According to HSE06, Sc2SbPO6 (space group R3m) has a theoretical E_gap of 4.46 eV. At the r²SCAN level, MgZn2 (space group C2/c) (+1% biaxial strain in the (001) plane) shows a theoretical E_gap of 0.00 eV. Experimentally, unstrained MgZn2 (phase not stated) has a band gap of 0 eV (metallic, no gap). According to GW (G0W0 from r2SCAN), ScNbO4 (space group Cmmm) (-1.6% uniaxial strain along [100]) has a theoretical E_gap of 3.71 eV. As measured, unstrained ScNbO4 (monoclinic wolframite-type, P2/c) has a band gap of 4.8 eV (powder, UV-vis diffuse reflectance). According to r²SCAN, MnPt4CoNi3 (space group Imm2) (+3% biaxial strain in the (001) plane) has a theoretical E_gap of 0.00 eV.